Simulation summary

We ran MS-B86bl on monoclinic aluminum niobate and found that its calculated widest gap near the Fermi level is 3.852 eV and its calculated gap between filled and empty levels is 3.852 eV.

Experimentally, As2Te3 (C2/m) has a band gap of 1.0 eV (298 K). When α-arsenic telluride (C2/m) is calculated with HSE06+D3(BJ), the calculated widest gap near the Fermi level is 0.723 eV and the calculated gap between filled and empty levels is 0.723 eV.

When As_{S} in W3MoS2Se6 (P-6m2) (1 out of 6) is calculated with HSE06+D3(BJ), the calculated widest gap near the Fermi level is 0.386 eV and the calculated gap between filled and empty levels is 0.000 eV.

In the lab, BaLa2MnS5 (I4/mcm) shows an ordered moment of 4.21 μB (for Mn, 7 K, powder neutron diffraction). We ran B1WC on BaLa2MnS5 (I4/mcm) (remark: not the ground state) and found that its calculated widest gap near the Fermi level is 1.640 eV, its calculated gap between filled and empty levels is 1.640 eV and its largest spin moment on one atom is 4.159 μB.